Formula & Symmetry & Method & Remark & E_f [eV atom⁻¹] & expt. \\
\hline
Co2PtNi2 & #166 & r2SCAN+rVV10 & doubtful: it includes the strain energy of another functional's geometry & 0.0 & - \\
berlinite (AlPO4) & #152 & PBE & - & -2.6 & formation enthalpy = -1734 kJ/mol (298.15 K, HF solution calorimetry of Juza et al.) \\
TaNbAsP & #44 & PET-OMat-S (machine-learned potential) & - & -0.8 & - \\
NiVAsO6 & #9 & PBEsol & - & -1.5 & - \\
Cd2SSe & #115 & PET-OMAD-S (machine-learned potential) & - & -0.6 & - \\
NaMnF4 & #14 & PBE+U & - & -2.9 & - \\
Zn2SSe & P3m1 & PBEsol & - & -0.7 & - \\
ZrTiH4 & #12 & MACE-MPA-0 (machine-learned potential) & doubtful & -0.6 & - \\
Ca2Cd3As3 & P4mm & SevenNet-0 (machine-learned potential) & doubtful: it relaxed to a cell whose proportions differ from the given one's by over 8% & -0.4 & - \\
GaAlAs2 & #8 & r2SCAN & doubtful: it includes the strain energy of another functional's geometry & -0.5 & - \\
Mg2Sb2Te5 & #164 & PBE+D3(BJ) & - & -0.4 & - \\
HfSnO4 & #166 & SevenNet-l3i5 (machine-learned potential) & - & -2.4 & - \\
Rb4GaTaF12 & #164 & PET-MAD-S 1.6 (machine-learned potential) & - & -3.3 & - \\
HfPtS4 & #10 & PBE & doubtful: it includes the strain energy of another functional's geometry & -0.9 & - \\
AlSb & #119 & r2SCAN+D3(BJ) & - & 0.1 & AlSb (F-43m): formation enthalpy = -50.2 kJ/mol \\
Ta2S5 & #59 & PBE & - & -0.7 & - \\